Calculated properties

Formula, Space group, Theory, Remark, Result, experiment
YAsO₃, "P2₁/m, #11", HSE06, -, calculated band gap 3.7 eV, -
KSr₂AcTe₄ (potassium strontium actinium telluride), "P2/m, #10", r²SCAN+rVV10, -, mean Bader charge (K) 0.78 e; mean Bader charge (Sr) 1.49 e; mean Bader charge (Ac) 1.93 e; mean Bader charge (Te) -1.42 e, -
Hf₅Si₃ (hafnium silicide), "P6₃/mcm, #193", r2SCAN, -, calculated band gap 0.0 eV, -
Na5Co2S5, I4mm, r2SCAN, -, largest spin moment within a sphere 2.19 μB; mean spin splitting in the top 1 eV of filled states 0.013 eV; mean spin splitting in the bottom 1 eV of empty states 0.002 eV; best other order less best altermagnet 1.5 meV per magnetic atom, -
Ba2Pd6GaSb, R-3m, r2SCAN, -, resistivity times mean free path along worst axis 195 ×10⁻¹⁶ Ω m², -
Co₂FeV₃(PO₄)₆, "P1, #1", r²SCAN+U, -, "electrons per atom (filled shells, Co 3d) 7.1; band centre from the valence band top (filled shells, Co 3d) -4.09 eV; electrons per atom (filled shells, Fe 3d) 5.6; band centre from the valence band top (filled shells, Fe 3d) -7.21 eV; electrons per atom (filled shells, V 3d) 3.0; band centre from the valence band top (filled shells, V 3d) -3.85 eV", -
NdCuGe₂ (neodymium copper germanide), "Cmcm, #63", r2SCAN, -, states at the Fermi level per eV per atom of its element (Nd 5d) 0.33; states at the Fermi level per eV per atom of its element (Cu 3d) 0.057; states at the Fermi level per eV per atom of its element (Ge 4s) 0.044; states at the Fermi level per eV per atom of its element (Ge 4p) 0.15, -
Ca-Ir-Ag compound Ca₆Ir₂Ag, "Immm, #71", r2SCAN, -, calculated band gap 0.0 eV, -
La₃AlSe₂ (lanthanum aluminum selenide), "Immm, #71", r²SCAN+rVV10, -, states at the Fermi level per eV per atom of its element (La 5d) 0.37; states at the Fermi level per eV per atom of its element (La 4f) 0.066; states at the Fermi level per eV per atom of its element (Al 3p) 0.54; states at the Fermi level per eV per atom of its element (Se 4p) 0.044, -
Cs4MnSe4, Ccce, r²SCAN+rVV10, -, calculated band gap 0.0 eV, -
Sc-Pd-In compound ScPd₃In₂, "P3̄m1, #164", r2SCAN, -, plasma frequency 5.02 eV; rms Fermi velocity 6.28 ×10⁵ m/s; resistivity times mean free path 12.8 ×10⁻¹⁶ Ω m²; lowest plasma frequency 4.38 eV; highest plasma frequency 5.31 eV; resistivity times mean free path along best axis 11.6 ×10⁻¹⁶ Ω m², -
Sr-La-Rh compound SrLaRh₄, "F4̄3m, #216", r2SCAN, -, formation energy -0.5 eV/atom, -
TaI2Br2, Immm, r²SCAN+rVV10 shifted to the HSE06 gap, -, calculated onset above band gap 0.58 eV; onset of direct absorption at 10 per μm 2.66 eV; direct absorption at 589 nm 0.32 per μm; efficiency of an ideal solar cell 0.5 μm thick by direct absorption 15.6 %, -
TlEuS₂ (thallium europium sulfide), "R3̄m, #166", r²SCAN+rVV10, -, calculated band gap with spin-orbit coupling 0.00 eV, -
C₁₀H₁₀Br₂Cl₄N₂O₂U, "C2/m, #12", r²SCAN+rVV10, -, mean Bader charge (Cl) -0.67 e, -
CrAm₆Si₂S₁₄, "P3, #143", r2SCAN, -, nearest neighbours (Si–S) 2.09 Å; nearest neighbours (Cr–S) 2.45 Å; nearest neighbours (Am–S) 2.76 Å, -
C₁₂H₁₆B₂Mg, "P2₁/c, #14", HSE06, -, calculated band gap 4.1 eV, -
CeFeGe₃ (cerium iron germanide), "I4mm, #107", r2SCAN, -, mean Bader charge (Ce) 1.49 e; mean Bader charge (Fe) -0.21 e; mean Bader charge (Ge) -0.43 e, -
MnN₂F₄, "C2/m, #12", r²SCAN+U+rVV10, -, hole mass (along b) 2.7 m_e; hole mass (along a) 13 m_e, -
Ra₂EuUO₆ (radium europium uranium oxide), "P2₁/c, #14", r2SCAN, "One compound that might be among its lowest competing phases, Ra17U11O42 (structure by analogy, space group P-1, with 70 atoms in its primitive cell), went uncalculated, so the energy above the hull may be too low", energy above hull 0.0 meV/atom, -
KMgMoF₆ (potassium magnesium molybdenum fluoride), "Imma, #74", r²SCAN+U, -, electron effective mass 0.95 m_e, -
Rb₂KAsBr₆, "Fm3̄m, #225", r²SCAN+rVV10, -, highest NQR line (Br) 101 MHz, -
Pd-Au-Zn compound Pd₁₂Au₃Zn, "P4/mmm, #123", r2SCAN, -, net spin moment (with spin-orbit coupling) 0.00 μB per formula unit, -
CaF₂ (calcium fluoride), "Fm3̄m, #225", r2SCAN, -, bulk over shear modulus 2.03; longitudinal sound speed 6.79 km/s; transverse sound speed 3.70 km/s; mean sound speed 4.13 km/s; Debye temperature 517 K; minimum lattice thermal conductivity 1.4 W/(m K), "longitudinal speed of sound = 6.68 km/s (fluorite), transverse speed of sound = 3.67 km/s (295.5 K, Hill average of single-crystal constants), Debye temperature = 508 K (calorimetric, low-temperature heat capacity)"